DFT results

Calculations on antifluorite dirubidium selenide (-2.25% biaxial strain in the (001) plane) with r2SCAN meta-GGA (remark: doubtful) yield a m_h* (harmonic average over directions) of 2.451 mₑ.
Calculations on wurtzite zinc(II) sulfide (-3% biaxial strain in the (0001) plane, other dimensions held) with DFT (PBEsol) yield a m_h* (harmonic average over directions) of 0.436 mₑ and a mean in-plane stress σ_∥ (positive = tensile) of -6.430 GPa. Measurements on unstrained ZnS (P63mc) find a hole mass of 1.4 m_e (along c, top).
With revPBE, we obtain for rock-salt BaS (Fm-3m) (+1.5% biaxial strain in the (111) plane, other dimensions held) a m_h* (harmonic average over directions) of 0.619 mₑ, an E_strain of 4.117 meV per atom and a mean in-plane stress σ_∥ (positive = tensile) of 1.245 GPa.
Calculations on rhombohedral SrCP₂ (No. 166) with GLLB-SC yield a m_h* (harmonic average over directions) of 0.374 mₑ.
With DFT (PBE), we obtain for rhombohedral calcium carbodiimide (No. 166) (at 2 GPa) a m_h* (harmonic average over directions) of 0.847 mₑ.
Calculations on antifluorite dipotassium telluride (+2% biaxial strain in the (001) plane, other dimensions held) with r2SCAN meta-GGA (remark: doubtful) yield a m_h* (harmonic average over directions) of 2.606 mₑ.
With DFT (PBE), we obtain for rhombohedral ZnMgSe₂ (No. 166) (remark: doubtful) a m_h* (harmonic average over directions) of 0.557 mₑ.
With DFT (PBEsol), we obtain for tetragonal AlB₂N₃ (No. 119) (+1.6% biaxial strain in the (001) plane, other dimensions held) (remark: doubtful) a m_h* (harmonic average over directions) of 0.786 mₑ.
With r2SCAN+D4, we obtain for trigonal Al₂PSb (No. 156) (at 0.5 GPa) a m_h* (harmonic average over directions) of 0.282 mₑ.
Calculations on KTaO3 (Pm-3m) (-3.6% biaxial strain in the (001) plane, other dimensions held) with WC (remark: doubtful) yield a m_h* (harmonic average over directions) of 1.387 mₑ.
Calculations on trigonal BAl₂PAs₂ (No. 156) with PBEsol+D3(BJ) yield a m_h* (harmonic average over directions) of 0.244 mₑ.
Calculations on half-Heusler MgLiAs (at 5 GPa) with LDA+SOC yield a m_h* (harmonic average over directions) of 0.296 mₑ.
With PBE+D3, we obtain for rhombohedral B₂AsSb (No. 160) (-3% uniaxial strain along [0001]) a m_h* (harmonic average over directions) of 0.225 mₑ.
With DFT (PBEsol), we obtain for T2-MgAl2C2 (P-3m1) (at 2 GPa) a m_h* (harmonic average over directions) of 0.610 mₑ.
Calculations on muriate of potash with DFT-LDA yield a m_h* (harmonic average over directions) of 1.328 mₑ, an arithmetic mean of the Voigt and Reuss shear moduli of 12.01 GPa, a Young's modulus E in the Hill approximation of 31.08 GPa, a C11 of 61.96 GPa and a C12 of 6.80 GPa. Measurements on KCl (Fm-3m) find a shear modulus of 10 GPa (cubic, 293 K, polycrystal average from single-crystal data), a Young's modulus of 25 GPa (cubic, polycrystal, 293 K), a C11 of 38.8 GPa (single crystal) and a C12 of 6.6 GPa (single crystal, 300 K).
Calculations on perovskite KMgF3 (Pm-3m) (at 6 GPa) with r2SCAN meta-GGA (remark: doubtful) yield a m_h* (harmonic average over directions) of 2.387 mₑ.
Calculations on trigonal Zn₂STe (No. 156) (at 2 GPa) with r2SCAN meta-GGA yield a m_h* (harmonic average over directions) of 0.304 mₑ.
Calculations on cubic Li₈TeS₃ (No. 221) with DFT (PBEsol) yield a m_h* (harmonic average over directions) of 0.603 mₑ, an arithmetic mean of the Voigt and Reuss shear moduli of 28.11 GPa, a Young's modulus E in the Hill approximation of 67.28 GPa, a highest phonon frequency at q = 0 for the cell used in the calculation of 508.3 cm-1, a ΔE_mix vs. Fm-3m Li₂S and Fm-3m Li₂Te of 35.51 meV per atom and a Poisson's ratio (Hill) of 0.197.
Calculations on antifluorite Li2S (Fm-3m) with GLLB-SC yield a m_h* (harmonic average over directions) of 0.833 mₑ.
Calculations on wurtzite ZnO (P63mc) (-2.25% biaxial strain in the (0001) plane, other dimensions held) with DFT (PBE) yield a m_h* (harmonic average over directions) of 0.463 mₑ. When unstrained ZnO (P63mc) is measured, the hole mass is 0.59 m_e (overall value).
Calculations on BN (F-43m) (-0.5% biaxial strain in the (111) plane) with PW91 yield a m_h* (harmonic average over directions) of 0.526 mₑ, an E_strain of 1.067 meV per atom and a mean in-plane stress σ_∥ (positive = tensile) of -5.287 GPa.
With DFT (PBE), we obtain for rhombohedral potassium niobium oxide (-2.25% biaxial strain in the (0001) plane) (remark: doubtful) a m_h* (harmonic average over directions) of 1.491 mₑ.
With r2SCAN meta-GGA, we obtain for CuRhO2 (R-3m) (on the lattice of CuAlO2) (remark: doubtful) a m_h* (harmonic average over directions) of 2.286 mₑ.
Calculations on HgZn2SSe2 (I-4m2) with optB88-vdW yield a m_h* (harmonic average over directions) of 0.146 mₑ.